Q: What does revTPSS give for scheelite-type O4PbW (space group I41/a)?
A: The atomic volume is 15.1 Å^3/atom.
Measurements on it find a volume of 15.04 Å³/atom (290 K, diffraction).

Task: estimate the DFT (r2SCAN) result for Cu2O2Pb (space group C2/c).
Answer: atomic volume 15.1 Å^3/atom
Measurements on it find a volume of 15.08 Å³/atom (diffraction).

Task: estimate the PBE+D3 result for K3Ta2AsS11 (space group Cc).
Answer: atomic volume 23.9 Å^3/atom
Experiment gives it a volume of 24.22 Å³/atom (100 K, diffraction).

Q: What does DFT (r2SCAN) give for Ba3GeS5 (space group Pnma)?
A: The atomic volume is 28.0 Å^3/atom.
Experimentally, it has a volume of 27.49 Å³/atom (296 K, diffraction).

Task: estimate the r²SCAN0 result for Ag4O7V2 (space group Pbca).
Answer: atomic volume 13.7 Å^3/atom

Q: What does DFT (LDA) give for ThCr2Si2-type As2BaPd2?
A: The atomic volume is 20.0 Å^3/atom.

Q: What does revPBE give for rock-salt SSr?
A: The atomic volume is 28.6 Å^3/atom.
In experiments on it, the volume is 27.27 Å³/atom (diffraction).

Task: estimate the B3LYP result for Br2Zn (space group I41/acd) (remark: it relaxed far from the starting structure).
Answer: atomic volume 40.4 Å^3/atom
In experiments on it, the volume is 29.42 Å³/atom (diffraction).

Task: estimate the DFT-PBEsol result for Rh.
Answer: atomic volume 13.5 Å^3/atom
Experiment gives it a volume of 13.75 Å³/atom (diffraction).

Q: What does r²SCAN-L give for hydrophilite (CaCl2)?
A: The atomic volume is 27.5 Å^3/atom.
Experimentally, it has a volume of 28.09 Å³/atom (diffraction).

Q: What does DFT-PBEsol give for orthorhombic CaO3Zr?
A: The atomic volume is 12.7 Å^3/atom.
As measured, CaO3Zr (Pnma) has a volume of 12.87 Å³/atom (diffraction).

Task: estimate the vdW-DF2 result for witherite (BaCO3).
Answer: atomic volume 16.2 Å^3/atom
In the lab, BaCO3 (Pnma) shows a volume of 15.23 Å³/atom (diffraction).

Q: What does B3LYP give for infinite-layer LaNiO2?
A: The atomic volume is 13.6 Å^3/atom.

Task: estimate the revPBE result for Ba3Se7Th (space group Imm2).
Answer: atomic volume 33.3 Å^3/atom

Q: What does OFR2 give for AgAsSe2 (space group R-3m)?
A: The atomic volume is 20.8 Å^3/atom.
In experiments on it, the volume is 22.54 Å³/atom (diffraction).

Q: What does RPBE give for CuNb3O8 (space group P21/c)?
A: The atomic volume is 12.4 Å^3/atom.
In the lab, it shows a volume of 11.67 Å³/atom (diffraction).